PdAsS (P213): calculated and measured properties

### Volume
| source | value | notes |
|---|---|---|
| expt. | 17.56 Å³/atom | diffraction |
| LDA | 16.96 Å³/atom | calculated |
| PBE | 18.2 Å³/atom | calculated |
| PET-OMAD-S (machine-learned potential) | 17.39 Å³/atom | calculated |
| r2SCAN+rVV10 | 17.7 Å³/atom | calculated |
| PBEsol | 17.34 Å³/atom | calculated |
| MACE-MPA-0 (machine-learned potential) | 17.99 Å³/atom | calculated |
| r2SCAN | 17.93 Å³/atom | calculated |

### Lattice constant a
| source | value | notes |
|---|---|---|
| expt. | 5.949 Å | - |
| expt. | 5.951 Å | diffraction |
| PBEsol | 5.926 Å | calculated |
| r2SCAN | 5.991 Å | calculated |